Calculated properties

HSE06 run on Ca6Ge2O (space group Fm-3m), keeping the Ca6Sn2O lattice finished: calculated band gap E_g = 0.84 eV
r2SCAN run on CaCN2 (space group P63/mmc) (remark: without LO-TO splitting) finished: highest-frequency Γ mode without LO–TO splitting = 2223 1/cm [experiment: CaCN2 (R-3m): highest zone-centre phonon 2031 cm⁻¹ (powder, IR absorption)]